Volume: calculated and measured

K2Pb(SO4)2 (R-3m). Experiment gives 14.00 Å³/atom (diffraction). Calculations give 14.88 Å³/atom with GGA-PBE, 13.97 Å³/atom with r²SCAN, 13.62 Å³/atom with r2SCAN+rVV10, 12.95 Å³/atom with LDA, 13.93 Å³/atom with GGA-PBEsol, 15.06 Å³/atom with MACE-MPA-0 (machine-learned potential) and 14.38 Å³/atom with HSE06.

NaC4O3N2H4Br (C2/c). Experiment gives 11.88 Å³/atom (298 K, diffraction). Calculations give 11.25 Å³/atom with r2SCAN+rVV10 and 11.75 Å³/atom with r²SCAN.

Li6TeO6 (R-3). Experiment gives 9.69 Å³/atom (diffraction). Calculations give 10.19 Å³/atom with GGA-PBE, 8.812 Å³/atom with GGA-PBEsol, 9.602 Å³/atom with PET-MAD-S 1.6 (machine-learned potential), 9.62 Å³/atom with r²SCAN, 9.23 Å³/atom with MACE-MPA-0 (machine-learned potential), 9.463 Å³/atom with B1WC, 9.45 Å³/atom with r2SCAN+rVV10 and 9.79 Å³/atom with HSE06.

filled skutterudite NdFe4P12. Experiment gives 14.00 Å³/atom (diffraction). Calculations give 13.8 Å³/atom with r2SCAN+rVV10, 14.03 Å³/atom with GGA-PBE and 13.89 Å³/atom with r²SCAN.